First-principles data

Q: What does rSCAN give for trigonal Zn2NCl (P3m1, no. 156) (under biaxial strain of +2% in the (0001) plane)?
A: The calculated VBM–CBM gap is 0.32 eV.
In the lab, unstrained Zn2NCl (Pna21) shows a band gap of 3.21 eV.

Q: What does PBEsol give for rhombohedral TlYS2 (thallium yttrium sulfide) (R-3m, no. 166)?
A: The calculated VBM–CBM gap is 1.32 eV.

Task: estimate the PBE result for cubic Cu-Pt-Ni-Ga compound CuPtNiGa (F-43m, no. 216).
Answer: calculated VBM–CBM gap 0.00 eV

Q: What does HSEsol give for InAu3Se2 (Pmmm)?
A: The calculated VBM–CBM gap is 0.00 eV.

Task: estimate the LDA result for orthorhombic GeSi2O6 (C222, no. 21) (under 6 GPa pressure).
Answer: calculated VBM–CBM gap 5.45 eV

Q: What does PBE give for tetragonal Y-Au-Al compound YAu4Al8 (I4/mmm, no. 139) (constrained to the YCu4Al8 lattice)?
A: The calculated VBM–CBM gap is 0.00 eV.

Task: estimate the HSE06@PBE result for tetragonal Ru2Si3 (P-4c2) (-1.5% uniaxial strain along [001]).
Answer: calculated VBM–CBM gap 0.78 eV
As measured, unstrained Ru2Si3 (tetragonal (high-temperature), P-4c2) has a band gap of 0.44 eV (high-temperature phase, from resistivity, resistivity vs temperature).

Q: What does PW91 give for orthorhombic ordered Sn0.5Ge0.5O2 (Pmn2_1, no. 31) (uniaxial strain ε = +2% along [100])?
A: The calculated VBM–CBM gap is 0.67 eV.

Task: estimate the revPBE result for Hf3ZrSe8 (C2/m).
Answer: calculated VBM–CBM gap 0.45 eV

Q: What does HSE06@PBE give for orthorhombic ordered PbS0.5Se0.5 (Amm2, no. 38)?
A: The calculated VBM–CBM gap is 1.25 eV.
When PbS0.5Se0.5 (alloy, Fm-3m) is measured, the band gap is 0.33 eV (300 K).

Q: What does r²SCAN give for tetragonal WGeSi (I4mm, no. 107) (under biaxial strain of +1.5% in the (001) plane)?
A: The calculated VBM–CBM gap is 0.00 eV.

Q: What does WC give for orthorhombic TiTaC2 (titanium tantalum carbide) (Pmmn, no. 59)?
A: The calculated VBM–CBM gap is 0.00 eV.

Q: What does PBE give for 24R-SiC (R3m, no. 160) (+3% shear deformation between [1-100] and [0001])?
A: The calculated VBM–CBM gap is 1.51 eV.
Measurements on unstrained SiC (24R, R3m) find a band gap of 2.73 eV (indirect, exciton energy gap, free-exciton binding energy not added, low temperature, optical absorption and luminescence).

Q: What does HSE06 give for monoclinic VFeP2S6 (C2, no. 5) (under biaxial strain of -1% in the (001) plane)?
A: The calculated VBM–CBM gap is 2.32 eV.

Task: estimate the GLLB-SC result for a two-dimensional crystal of GeBi2Te4 (in-plane uniaxial ε = -0.8%, ⊥ shortest lattice translation) (remark: doubtful: the k-points may have missed a band edge, or a crossing of bands).
Answer: calculated VBM–CBM gap 1.73 eV

Q: What does GFN1-xTB (tight binding) give for rhombohedral SnSi6Ge7 (R3m, no. 160) (uniaxial strain ε = -1% along [0001]) (remark: doubtful: so small a gap may close between the k-points)?
A: The calculated VBM–CBM gap is 0.05 eV.

Task: estimate the HSE06@PBE result for a sheet of In2TeSe (-2% biaxial strain in its plane).
Answer: calculated VBM–CBM gap 1.69 eV

Q: What does LDA give for cubic MoP (molybdenum phosphide) (Fm-3m, no. 225)?
A: The calculated VBM–CBM gap is 0.00 eV.
Experimentally, MoP (P-6m2) has a band gap of 0 eV (a metal, no gap).

Q: What does PBEsol give for TiAl2 (Cmmm) (+2% uniaxial strain along [010])?
A: The calculated VBM–CBM gap is 0.00 eV.

Task: estimate the GW (G0W0 from PBEsol) result for TlSe-type TlInS2.
Answer: calculated VBM–CBM gap 1.63 eV
Measurements on TlInS2 (monoclinic layered, C2/c) find a band gap of 2.23 eV (300 K, optical measurements).

Q: What does PBEsol give for monoclinic ordered PtPdGe0.5Si1.5 (Pm, no. 6) (+3% [001] uniaxial strain, lateral dimensions fixed)?
A: The calculated VBM–CBM gap is 0.00 eV.

Q: What does HSEsol give for tetragonal ordered Mg0.2Cd0.8Se0.4Te0.6 (I-4m2, no. 119) (uniaxial strain ε = +1.5% along [110])?
A: The calculated VBM–CBM gap is 1.51 eV.

Task: estimate the GW (G0W0 from PBE) result for SiGe (P3m1) (-0.8% biaxial strain in the (0001) plane).
Answer: calculated VBM–CBM gap 0.73 eV
In the lab, Si0.5Ge0.5 (alloy, amorphous) shows an optical gap of 1.43 eV (film, hydrogenated a-Si,Ge:H, about 50 at.% Ge, magnetron sputtered, Tauc plot).

Task: estimate the RPBE result for hexagonal NbWS2Se2 (P-6m2, no. 187) (under biaxial strain of +1% in the (0001) plane).
Answer: calculated VBM–CBM gap 0.00 eV

Q: What does r²SCAN+rVV10 give for LiNbS3 (P4mm)?
A: The calculated VBM–CBM gap is 0.00 eV.

Task: estimate the LAK result for A15 Nb3Pt (Pm-3n, no. 223) (under 8 GPa pressure).
Answer: calculated VBM–CBM gap 0.00 eV
As measured, Nb3Pt (A15, Pm-3n) at ambient pressure has a band gap of 0 eV (a metal, no gap).

Task: estimate the HSEsol result for tetragonal Ca2ZrSnO6 (calcium zirconium tin oxide) (P4/mmm, no. 123) (under 10 GPa pressure).
Answer: calculated VBM–CBM gap 4.80 eV

Q: What does LAK give for rhombohedral Cd2BiTaO6 (cadmium bismuth tantalum oxide) (R-3, no. 148) (under biaxial strain of -1% in the (0001) plane)?
A: The calculated VBM–CBM gap is 2.63 eV.

Q: What does PBE give for Ni3Cu3Si2 (R-3m)?
A: The calculated VBM–CBM gap is 0.00 eV.

Q: What does HSE06@PBE give for fergusonite LuTaO4 (C2/c, no. 15) (under 5 GPa pressure)?
A: The calculated VBM–CBM gap is 6.05 eV.

Q: What does HSE06@PBE give for Ba2SrO3 (P-3m1) (at 3 GPa)?
A: The calculated VBM–CBM gap is 3.86 eV.

Q: What does HSE06@PBE give for 6H-ZnS?
A: The calculated VBM–CBM gap is 3.19 eV.
As measured, it has a band gap of 3.84 eV (6H).